Formula & Symmetry & System & measured & Theory & Remark & V/N [Å^3/atom] \\
\hline
Li4Fe3NiO8 & R-3m & - & - & DFT (PBEsol) & - & 8.1 \\
CdZnS2 & P3m1 & +4.5% biaxial strain in the (0001) plane & - & DFT (PBE) & - & 24.4 \\
Ni8CN & P4/mmm & - & - & DFT (PBEsol) & - & 10.0 \\
Li2PbPAs & P4mm & - & - & PET-MAD-S 1.6 (machine-learned potential) & - & 21.4 \\
α-PbO2 & Pbcn & +2% biaxial strain in the (100) plane & unstrained PbO2 (Pbcn): volume = 13.49 Å³/atom (diffraction) & DFT-LDA & doubtful: it relaxed to a cell whose proportions differ from the given one's by over 8% & 13.4 \\
Cs2Ge2Cl3Br3 & #8 & - & - & DFT (PBE) & - & 35.8 \\
aluminum gallium phosphide (Al5GaP6) & #157 & under biaxial strain of +0.8% in the (0001) plane & - & r²SCAN+D3(BJ)-ATM & - & 20.6 \\
nickel bromide (NiBr2) & #166 & under biaxial strain of +0.8% in the (0001) plane & unstrained NiBr2 (R-3m): volume = 24.21 Å³/atom (diffraction) & CHGNet 0.3.0+D3(BJ) (machine-learned potential) & - & 22.2 \\
In3Al2P3As2 & #8 & under biaxial strain of +1.5% in the (001) plane & - & PET-OMat-S (machine-learned potential) & - & 25.5 \\
scandium aluminum nitride (Sc3AlN4) & #215 & - & - & r2SCAN meta-GGA & - & 13.5 \\
TaWCP & P3m1 & - & - & PET-OMAD-S (machine-learned potential) & - & 15.8 \\
trigonal BaSi2 & - & - & volume = 25.20 Å³/atom (diffraction) & r2SCAN meta-GGA & - & 25.6 \\
Sn2GeSi3N8 & #6 & uniaxial strain ∥ [001]: -2.4% & - & DFT (PBE) & - & 12.5 \\
rubidium lutetium selenide (RbLuSe2) & #166 & uniaxial strain ∥ [0001]: -1.5% & unstrained RbLuSe2 (R-3m): volume = 29.06 Å³/atom (153 K, diffraction) & DFT (PBEsol) & - & 28.6 \\
CoTi2 & Fm-3m & - & CoTi2 (Fd-3m): volume = 12.70 Å³/atom (diffraction) & DFT (PBE) & - & 16.2 \\
indium gallium phosphide (In2GaP3) & #119 & - & - & DFT (PBEsol) & - & 23.5 \\